{"formula": "NbSe₂", "sg": "P6₃/mmc, no. 194", "case": "-1.5% [11̄00] uniaxial strain", "xc": "vdW-DF-cx", "density of states within about 0.4 eV of the Fermi level [states/eV per atom]": 0.620}
{"formula": "LuFeZn4", "sg": "F-43m", "xc": "GGA-PBEsol", "elastic constant C44 [GPa]": 67.94, "largest spin moment on one atom [μB]": 1.604, "Poisson's ratio (Hill average)": 0.261, "longitudinal speed of sound in a polycrystal [km/s]": 4.604, "transverse speed of sound in a polycrystal [km/s]": 2.620, "elastic Debye temperature [K]": 355.0}
{"formula": "CaCuO₂", "sg": "Cmmm, no. 65", "case": "(010) in-plane biaxial strain of -3%", "xc": "HSE", "volume [Å³/atom]": 11.2}
{"formula": "AgCo₃Al₄", "sg": "P4/mmm, no. 123", "xc": "WC", "density of states within about 0.2 eV of the Fermi level [states/eV per atom]": 0.487}
{"formula": "Cd2Sn2AsSb3", "sg": "C2", "case": "-2.25% biaxial strain in the (100) plane", "xc": "SG4", "volume [Å³/atom]": 31.9}
{"formula": "AuAlGeSe4", "sg": "I-4", "xc": "MS2", "remark": "doubtful", "hole mass (harmonic mean over directions) [m_e]": 0.306}
{"formula": "VMnPd₆", "sg": "P4/mmm, no. 123", "xc": "PBEsol+DMFT", "largest lasting moment of a d shell in the paramagnet [μB]": 4.066, "largest instantaneous moment of a d shell [μB]": 4.143}
{"formula": "Ba₂AlTaO₆", "sg": "Fm3̄m, no. 225", "xc": "HSE", "volume [Å³/atom]": 12.6}
{"formula": "ZrPd₃Ge₂Si₂", "sg": "Pm, no. 6", "xc": "SG4", "volume [Å³/atom]": 15.7}
{"formula": "PtTaCl₆", "sg": "C2/m, no. 12", "xc": "r²SCAN+rVV10", "density of states within about 0.2 eV of the Fermi level [states/eV per atom]": 0.386}
{"formula": "MgSc₄Co₅", "sg": "P4/mmm, no. 123", "xc": "GGA-PBEsol", "density of states within about 0.2 eV of the Fermi level [states/eV per atom]": 0.476}
{"formula": "MgIrRhAl", "sg": "F-43m", "case": "+3% biaxial strain in the (001) plane, other dimensions held", "xc": "optB88-vdW", "computed band gap [eV]": 0.00}
{"formula": "Ba₂CaAs₂", "sg": "Cmc2₁, no. 36", "xc": "r²SCAN", "formation energy [eV/atom]": -1.38}
{"formula": "Mg2Sc2S3Te2", "sg": "P-3m1", "case": "on the lattice of Mg2Al2S3Te2", "xc": "HSE06+D3", "computed smallest direct gap [eV]": 2.393}
{"formula": "RbAlS₂", "sg": "P4₂/m, no. 84", "xc": "HSE", "formation energy [eV/atom]": -1.41}
{"formula": "YInF₆", "sg": "R3̄, no. 148", "xc": "DFT-LDA", "remark": "doubtful: it relaxed to a cell whose proportions differ from the given one's by over 8%", "lowest optical phonon at the zone centre (negative if imaginary) [cm⁻¹]": 54.29}
{"formula": "wurtzite GaP", "sg": "P6₃mc, no. 186", "case": "under +3% shear between [11̄00] and [0001]", "experiment": "GaP (P63mc): band gap 2.19 eV (nanostructure, film, 10 K, photoluminescence excitation)", "xc": "HSE", "computed band gap [eV]": 2.12}
{"formula": "AgBSe₂", "sg": "I4̄2d, no. 122", "xc": "PET-OMat-S (machine-learned potential)", "formation energy [eV/atom]": -0.06}
{"formula": "Ta₂TiGe₃C₆", "sg": "P3m1, no. 156", "xc": "r²SCAN", "elastic constant C33 [GPa]": 348.7, "elastic constant C44 [GPa]": 57.26, "Poisson's ratio (Hill average)": 0.293, "longitudinal speed of sound in a polycrystal [km/s]": 6.380, "transverse speed of sound in a polycrystal [km/s]": 3.451, "elastic Debye temperature [K]": 488.4}
{"formula": "GaAl₂Se₃", "sg": "C2/m, no. 12", "case": "lattice parameters set to GaAl₂Te₃ values", "xc": "HSE06+D3", "computed smallest direct gap [eV]": 1.890}
{"formula": "C₅H₈BrIN₂OTe", "sg": "P1̄, no. 2", "xc": "r²SCAN+D3(BJ)", "remark": "doubtful", "electron effective mass [m_e]": 4.34}
{"formula": "Sr₅N₂Se₂", "sg": "C2/m, no. 12", "case": "under 8 GPa", "xc": "N12-SX", "computed smallest direct gap [eV]": 2.146}
{"formula": "Ga₄Al₃N₂As₅", "sg": "Imm2, no. 44", "xc": "PBE0", "computed smallest direct gap [eV]": 1.222}
{"formula": "In₆Al₃GaP₁₀", "sg": "Pm, no. 6", "case": "(100) in-plane biaxial strain of -3%", "xc": "r²SCAN", "hole mass (harmonic mean over directions) [m_e]": 0.270, "energy relative to the unstrained cell [meV/atom]": 22.25, "mean in-plane stress, positive in tension [GPa]": -5.174}
{"formula": "WMo₂S₆", "sg": "P6̄m2, no. 187", "xc": "BEEF-vdW", "formation energy [eV/atom]": -0.88}
{"formula": "C₆H₆N₂O₂Se", "sg": "P1̄, no. 2", "xc": "r²SCAN+D3(BJ)", "hole mass (harmonic mean over directions) [m_e]": 2.840}
{"formula": "Pb₂TiBiSe₆", "sg": "R3̄, no. 148", "case": "(0001) in-plane biaxial strain of -1%", "xc": "MS1", "density of states within about 0.2 eV of the Fermi level [states/eV per atom]": 0.492}
{"formula": "Zr₄GaSnC₂", "sg": "P6̄m2, no. 187", "xc": "DFT-LDA", "computed band gap [eV]": 0.00}
{"formula": "InGaAl₁₀N₁₀As₂", "sg": "P1, no. 1", "xc": "r²SCAN", "density of states within about 0.4 eV of the Fermi level [states/eV per atom]": 0.031}
{"formula": "CaNi3O4", "sg": "Pm-3n", "xc": "OFR2", "volume [Å³/atom]": 9.8}
{"formula": "ZrIrSn", "sg": "P6̄2m, no. 189", "experiment": "volume 18.88 Å³/atom (diffraction)", "xc": "GGA-PBEsol", "volume [Å³/atom]": 18.9}
{"formula": "β-CrPO₄", "case": "↑↓↑↓ spin stacking of (010) planes", "experiment": "CrPO4 (β, CrVO4 type, Cmcm): ordered moment 2.5 μB (for Cr, neutron diffraction)", "xc": "mBJ", "largest spin moment on one atom [μB]": 2.752}